Compound; Space group; System; experiment; Theory; Remark; Result
SnO2; C2/m; -; SnO2 (rutile, P42/mnm): band gap 3.5 eV; vdW-DF-C09; -; computed minimum direct band gap 1.209 eV
rhombohedral magnesium gold nitride Mg₂AuN; R3m, no. 160; -; -; PET-MAD-S 1.6 (machine-learned potential); -; formation energy -0.71 eV/atom
tetragonal AgAcOSe; P4/nmm, no. 129; ε_biax = +1.5% in the (110) plane; -; r2SCAN+D3(BJ); -; cell volume per atom 21.4 Å³/atom
AlB2-type chromium diboride; P6/mmm, no. 191; shear strain of +2.25% between the [1-100] and [11-20] directions; unstrained CrB2 (hexagonal C32 (AlB2-type), P6/mmm): ordered moment 0.5 μB (single crystal, for Cr, neutron scattering); MS-B86bl; -; "electronic density of states near the Fermi level (within about 0.2 eV) 0.439 states/eV per atom; ⟨v_F⟩ 3.304 10⁵ m/s; spin polarization near the Fermi level 59.72 %; maximum local spin moment 1.989 Bohr magnetons; energy relative to the unstrained structure 2.828 meV/atom; shear stress component 4.970 GPa"
4H-zinc(II) sulfide; -; at 5 GPa; "ZnS (F-43m) at ambient pressure: thermal conductivity 27.2 W/(m K) (298 K, multispectral-grade CVD); ZnS (cubic, F-43m) at ambient pressure: thermal conductivity 0.27 W/(cm K) (300 K); ZnS (wurtzite, P63mc) at ambient pressure: thermal conductivity 27 W/(m K) (in the basal plane)"; r2SCAN; -; "lattice thermal conductivity at 300 K, averaged over x, y and z 31.21 W/m·K; κ_lat ⊥ c at 300 K 33.08 W/m·K; phonon thermal conductivity along the c-axis at 300 K 27.49 W/m·K; orientation-averaged phonon thermal conductivity at 300 K for isotopically pure material 35.97 W/m·K"
hexagonal GaBNAs; P-6m2, no. 187; ε_biax = -0.5% in the (0001) plane; -; GW (G0W0@r2SCAN); -; computed energy band gap 0.39 eV
ZrIn2Al; I4/mmm; -; -; HSE06; without LO-TO splitting; ω_max(Γ) 279 cm-1
cubic magnesium zinc silicide MgZnSi; F-43m, no. 216; lattice fixed to that of MgZnGa; -; PET-OMAD-S (machine-learned potential); without LO-TO splitting; ω_max(Γ) 221 cm-1